Calculated properties

Within r²SCAN+rVV10, HfSeH2 in R-3m is found to have a formation energy of -0.87 eV/atom. Within HSE06, Pt3InC (platinum indium carbide) in Pm-3m is found to have a formation energy of 0.10 eV/atom. C40 Si2V was studied in r²SCAN+rVV10, where its density of states within about 0.2 eV of the Fermi level equals 0.541 states/eV per atom. BaCaZn2Ag2 in P-3m1 was studied in PET-OMAD-S (machine-learned potential), where its formation energy equals -0.25 eV/atom. Within r²SCAN+D3(BJ), NbCdI4 (niobium cadmium iodide) in C2/m is found to have a volume of 33.8 Å³/atom. the Mg-Zn-Cd compound Mg3ZnCd in Imm2 (pressurized to 1 GPa) was studied in HSEsol, where its volume equals 20.3 Å³/atom. rock-salt MgO (+1.2% equibiaxial strain in (110)) was studied in PET-OMat-S (machine-learned potential), where its volume equals 9.8 Å³/atom. Experimentally, unstrained MgO (Fm-3m) has a volume of 9.34 Å³/atom (diffraction). the Ca-Al-Y-Zn compound CaAlYZn in P4mm was studied in PBEsol, where its density of states within about 0.2 eV of the Fermi level equals 0.592 states/eV per atom, its mean Fermi velocity equals 3.711 10⁵ m/s, its shear modulus (Hill average) equals 31.61 GPa, its Young's modulus (Hill average) equals 78.34 GPa, its elastic constant C11 equals 72.72 GPa and its elastic constant C12 equals 34.41 GPa. Within PBEsol, Hg2Se3TeZn2 in Pm (remark: doubtful: two programs disagree under PBEsol) is found to have a volume of 26.8 Å³/atom. Within r2SCAN, Al3InNP3 in P3m1 is found to have a lowest optical phonon at the zone centre (negative if imaginary) of 61.38 cm⁻¹. Within LDA, InGaP2 (indium gallium phosphide) in P3m1 (ε_[1-100] = -2.25%, uniaxial) is found to have a volume of 21.9 Å³/atom. Within PBEsol, NbW2VC4 (niobium tungsten vanadium carbide) in Cmm2 is found to have a volume of 10.3 Å³/atom.